Computed values

TASK predicts that trigonal CdMgO₃Zn (P3m1) (-1.5% biaxial strain in the (0001) plane) has a theoretical lowest direct bandgap of 1.775 eV.

GGA-PBEsol gives monoclinic Cl₄Cs₂InNa (P2/m) (remark: without LO-TO splitting) an ω_max(Γ) of 160 cm⁻¹.

In the lab, Mg2Y (P63/mmc) shows a formation enthalpy of -42.61 kJ/mol (calorimetry). optB88-vdW gives tetragonal Mg₂Y (I4/mmm) a ΔH_f of -0.1 eV/atom.

PBEsol+D3 predicts that Sb2S2Te (R-3m) (+1.5% biaxial strain in the (0001) plane) has a volume of 26 Å^3/atom.

PET-OMat-S (machine-learned potential) gives CsCl-type RhIn (Pm-3m) (+1.6% biaxial strain in the (110) plane, other dimensions held) (remark: without LO-TO splitting) an ω_max(Γ) of 156 cm⁻¹.

GGA-PBEsol predicts that tetragonal O₅SiV₂ (I4₁/amd) (-1.5% uniaxial strain along [001]) has a volume of 11 Å^3/atom.

PET-OMat-S (machine-learned potential) gives tetragonal ordered Mg₀.₅Zn₀.₅O (P4/nmm) (2 + 2 superlattice) a lattice thermal conductivity (κ_xx + κ_yy + κ_zz)/3 at 300 K of 8.378 W/m-K, a lattice thermal conductivity perpendicular to the c axis at 300 K of 8.998 W/m-K, a κ_L along the c axis at 300 K of 7.139 W/m-K and a directionally averaged lattice thermal conductivity at 300 K without isotope scattering of 8.501 W/m-K.

GGA-PBEsol gives gamma′-Co₃Ti (remark: doubtful: the run may have ended in a false, metastable or unconverged electronic or spin state) a magnetic moment per atom of 0.6 μB per atom.

PBEsol0 gives Zr3Pt3Ge2C (I-4m2) a theoretical lowest direct bandgap of 1.677 eV.

GGA-PBEsol gives orthorhombic Ba₂CuIr (Amm2) a Voigt–Reuss–Hill shear modulus of 12.95 GPa, a VRH Young's modulus of 34.57 GPa, a Poisson's ratio (Hill) of 0.334, a polycrystalline longitudinal sound velocity of 2.582 km s⁻¹, a transverse wave speed c_T in a polycrystalline solid of 1.288 km s⁻¹ and an elastic-constant Debye temperature T_D of 141.3 K.

PET-OMat-S (machine-learned potential) gives Mg2Hg3STe4 (R3m) a lowest optical-branch frequency at the BZ center (negative for an imaginary mode) of 10.49 cm⁻¹.

GGA-PBEsol gives monoclinic AgCu₂Gd₃O₆ (C2/m) a direction-averaged hole mass m_h (harmonic mean) of 1.425 m_0, a Voigt–Reuss–Hill shear modulus of 30.32 GPa, a VRH Young's modulus of 83.83 GPa, a highest phonon frequency at q = 0 for the cell used in the calculation of 642.2 cm⁻¹, a largest on-site spin moment of 6.836 μ_B and an energy relative to the composition-weighted average of GdCuO₂ and GdAgO₂ in their R-3m forms of 11.03 meV/atom.

HSE gives Ti4InC2Se (P-6m2) a ΔH_f of -1.0 eV/atom.

WC predicts that Li2MgHfSe4 (P2/m) (remark: doubtful: it includes the strain energy of another functional's geometry) has a ΔH_f of -1.3 eV/atom.

HSE gives orthorhombic FeIn₂RuSc₂ (Amm2) a lowest optical-branch frequency at the BZ center (negative for an imaginary mode) of 115.3 cm⁻¹.

vdW-DF2 predicts that trigonal Cu₂LaP₂Sr (P-3m1) (remark: doubtful: it includes the strain energy of another functional's geometry) has a ΔH_f of -0.9 eV/atom.